Within DFT (LDA), KLaO2 (space group R-3m, No. 166) (+2.4% biaxial strain in the (10-10) plane) is found to have a cell volume per atom of 18.2 Å3/atom. As measured, unstrained KLaO2 (R-3m) has a volume of 18.49 Å³/atom (diffraction). Within DFT-r2SCAN, ThCo2 (space group Fd-3m) is found to have a cell volume per atom of 15.4 Å3/atom. Within DFT-PBEsol, HfGeTi2O8 (space group P2, No. 3) is found to have a cell volume per atom of 11.8 Å3/atom. HfTaC2 (space group P4/mmm, No. 123) (at 15 GPa) was studied in PET-OMAD-S (machine-learned potential), where its cell volume per atom equals 10.9 Å3/atom. Within AM05, NbW2Mo (space group P2/m) (+2% biaxial strain in the (001) plane) is found to have a cell volume per atom of 16.2 Å3/atom. Within Tersoff (force field), 4H-Si (space group P63/mmc) is found to have a cell volume per atom of 20.0 Å3/atom. As measured, Si (Fd-3m) has a volume of 20.02 Å³/atom (298 K, diffraction). erniggliite (Tl2As2SnS6) was studied in DFT-PBE, where its cell volume per atom equals 27.0 Å3/atom. As measured, Tl2As2SnS6 (P-3) has a volume of 25.17 Å³/atom (diffraction). NbTe2 (space group R3m, No. 160) was studied in r2SCAN+rVV10, where its cell volume per atom equals 27.2 Å3/atom. As measured, NbTe2 (C2/m) has a volume of 26.20 Å³/atom (diffraction). Within PBE+D3(BJ), HfPtS4 (space group P2/m) (-3% uniaxial strain along [001]) is found to have a cell volume per atom of 19.4 Å3/atom. Ti3O5 (space group C2/m, No. 12) (-1% biaxial strain in the (100) plane) was studied in DFT-PBEsol, where its cell volume per atom equals 10.6 Å3/atom. When unstrained Ti3O5 (C2/m) is measured, the volume is 10.93 Å³/atom (diffraction). Within PET-OMat-S (machine-learned potential), YAlO3 (space group R-3c, No. 167) (+3% biaxial strain in the (0001) plane) is found to have a cell volume per atom of 10.8 Å3/atom. Measurements on unstrained YAlO3 (P63/mmc) find a volume of 12.34 Å³/atom (diffraction). CaZn9Co2 (space group P6/mmm, No. 191) was studied in DFT-PBEsol, where its cell volume per atom equals 14.5 Å3/atom. MgNiCr4O8 (space group F-43m) was studied in DFT-PBEsol (remark: doubtful), where its cell volume per atom equals 10.1 Å3/atom. HfZrTiN3 (space group P3m1, No. 156) (+0.8% biaxial strain in the (0001) plane) was studied in DFT-PBEsol, where its cell volume per atom equals 11.0 Å3/atom. Within DFT-PBEsol, Cu2GeSiO6 (space group R3, No. 146) is found to have a cell volume per atom of 9.3 Å3/atom. Within DFT-PBE, NbTiSi2 (space group P-6m2) is found to have a cell volume per atom of 15.6 Å3/atom.